## SnS2, sheet
HSEsol results
calculated band gap: 2.32 eV

## Pb2HfTiO6 (Fm-3m), +0.75% biaxial strain in the (001) plane
DFT (PBE) results
calculated band gap: 2.37 eV

## Au2AsPO8 (C2)
HSEsol results
calculated band gap: 3.29 eV

## CaNiCl5 (C2/c)
DFT (PBE) results
calculated band gap: 0.00 eV

## orthorhombic BiF3
DFT (LDA) results
calculated band gap: 5.02 eV

## ZnMn3O7 (R-3), -1% biaxial strain in the (0001) plane
DFT (PBEsol) results
calculated band gap: 0.87 eV

## Al6PAs2Sb3 (P3m1), +2.25% biaxial strain in the (0001) plane, other dimensions held
DFT (PBEsol) results
calculated band gap: 0.34 eV

## PtPdS4 (P21/c)
LAK results
calculated band gap: 0.61 eV

## paraelectric SbSI, +2.4% strain along [010], no Poisson relaxation
DFT (LDA) results
calculated band gap: 1.36 eV
expt.: unstrained SbSI (paraelectric orthorhombic Pnma): band gap 1.89 eV (single crystal, 300 K, optical absorption spectroscopy)

## W3MoSe5Te3 (Pm)
B3LYP results
remark: doubtful: the step to a band edge, which was taken from another method's bands, may not hold here
calculated band gap: 1.55 eV

## cubic CsPbBr3, +0.8% [111] uniaxial strain
DFT (PBEsol) results
calculated band gap: 1.42 eV

## C15 ZrZn2 (Fd-3m)
LDA (VWN) results
calculated band gap: 0.00 eV
expt.: band gap 0 eV (cubic Laves, MgCu2 type, a metal, no gap)

## SnWO5 (Pmn21), at 9 GPa
DFT (PBEsol) results
calculated band gap: 0.62 eV

## MoSiC2 (P63mc)
rVV10 results
calculated band gap: 0.00 eV

## Ge2Si (I-4m2), -1% (110) biaxial strain
rev-vdW-DF2 results
calculated band gap: 0.47 eV

## CdZnS2 (P3m1)
HSE06@PBE results
calculated band gap: 2.43 eV

## Bi2SbGaTe6 (Cm)
r2SCAN+rVV10 results
calculated band gap: 0.00 eV

## M'-type YTaO4, +1% (010) biaxial strain
DFT (PBEsol) results
calculated band gap: 3.93 eV
expt.: YTaO4 (P2/c): optical gap 5.1 eV (at an unstated temperature, from absorption and luminescence, on a powder)

## HfZrO4 (P-4m2), -0.8% (001) biaxial strain
DFT (LDA) results
calculated band gap: 4.21 eV

## WTe3O12 (Pmm2)
r2SCAN+rVV10 results
calculated band gap: 0.00 eV

## AuAg2Sn (Pmm2), +0.8% (010) biaxial strain
SCAN results
calculated band gap: 0.00 eV

## Ba3Sn2 (P43212)
mBJ results
remark: doubtful: the k-points may have missed a band edge, or a crossing of bands
calculated band gap: 0.70 eV

## CdCoO3 (P4/mmm), at a pressure of 4 GPa
DFT (PBE) results
calculated band gap: 0.00 eV

## zinc-blende PbTe (F-43m)
revPBE+D3(BJ) results
calculated band gap: 0.28 eV
expt.: PbTe (rock salt, Fm-3m): band gap 0.32 eV (300 K, earlier experiment)

## kotulskite (PdTe) (P63/mmc)
vdW-DF-cx results
calculated band gap: 0.00 eV
expt.: band gap 0 eV (NiAs type, a metal, no gap)

## 1T-HfS2
GW (G0W0@PBE) results
calculated band gap: 1.89 eV
expt.: band gap 1.96 eV

## Ca6SiGeN2 (Fm-3m)
DFT (r2SCAN) results
calculated band gap: 0.00 eV

## HfTaC2 (P-4m2)
r2SCAN+rVV10 results
calculated band gap: 0.00 eV

## NbTiN2 (R3m), using the HfTiN2 cell parameters
DFT (PBEsol) results
calculated band gap: 0.00 eV

## BaSrZr2O6 (Amm2)
DFT (r2SCAN) results
calculated band gap: 3.85 eV

## LiAlCl4, sheet, using the LiGaCl4 cell parameters
DFT (r2SCAN) results
calculated band gap: 5.32 eV

## spinel CdAl2O4 (Fd-3m)
PBE0@PBE results
calculated band gap: 4.93 eV